Rb2GeF6 [#43] / r2SCAN / volume per atom: 19.2 Å³/atom [measured: Rb2GeF6 (P63mc): volume 16.35 Å³/atom (diffraction)]
FeCoIrPt [#123] / r2SCAN / volume per atom: 13.3 Å³/atom
Nb2MnPd [#139] / r2SCAN / volume per atom: 16.5 Å³/atom
CrNb12O12 [Im-3m] / r2SCAN / volume per atom: 12.3 Å³/atom
Cu2AtI [#122] / r2SCAN / volume per atom: 28.8 Å³/atom
ZrAuTl [F-43m] / SCAN / volume per atom: 22.5 Å³/atom
Ba3Sn3Bi4 [#11] / r2SCAN / volume per atom: 37.7 Å³/atom
NbO2 [#2] / r²SCANh / volume per atom: 14.4 Å³/atom [measured: NbO2 (I41/a): volume 11.59 Å³/atom (diffraction)]
SrMo2O6 [#51] / r2SCAN / volume per atom: 15.3 Å³/atom
ZrTaMn4 [#160] / r2SCAN / volume per atom: 15.4 Å³/atom
V6Fe12Ga5Ge [#65] / r2SCAN / volume per atom: 12.2 Å³/atom
Cu2IBr [#122] / r2SCAN / volume per atom: 24.9 Å³/atom
Rb2SrMn4P4 [R-3m] / r²SCAN+rVV10 / volume per atom: 26.1 Å³/atom
Ba3MgTe4 [P21/m] / r2SCAN / volume per atom: 39.6 Å³/atom
Ba6Si [#11] / r2SCAN / volume per atom: 55.2 Å³/atom
Zn2TeSe [#122] / r²SCAN+rVV10 / volume per atom: 25.1 Å³/atom